DFT results

[r²SCAN+rVV10] MgSbO2F [No. 11] (remark: without LO-TO splitting): ω_max(Γ) = 689 cm-1
[PBEsol] BVO4 [I41/amd], on the lattice of BTaO4: theoretical min. direct gap = 0.835 eV
[PBEsol] MgCu2HfTe4 [No. 121] (remark: without LO-TO splitting): ω_max(Γ) = 244 cm-1
[PET-OMat-S (machine-learned potential)] Ru2GaGe [No. 225]: lowest zone-centre optic mode frequency (negative when imaginary) = 145.7 cm-1
[r²SCAN-L] HfZrSn2S8 [No. 12]: theoretical band gap Eg = 0.3 eV
[HLE17] CaAl2Se4 [No. 97]: theoretical min. direct gap = 3.471 eV
[r2SCAN] Rb2PdAsP [No. 11], +2.4% (001) biaxial strain, out-of-plane dimension fixed: ε(0) = 12
[r²SCAN+rVV10] C5H3ClN2O2 [No. 1], under 6 GPa: average volume per atom = 9 Å3/atom [observed: C5H3ClN2O2 (P1) at ambient pressure: volume = 11.50 Å³/atom (100 K, diffraction)]
[HSE06] WNb2S2Se4 [No. 156]: density of states N(E) averaged over approximately EF ± 0.2 eV = 0.440 states/eV per atom
[AM05] Zr2N2Te [No. 194]: average volume per atom = 16 Å3/atom
[HSE06] Ni3ZnC [Pm-3m], +1.6% biaxial strain in the (001) plane: theoretical band gap Eg = 0.0 eV
[HSE06] BaSr2As2 [No. 164] (remark: doubtful: two programs disagree under PBEsol): average volume per atom = 36 Å3/atom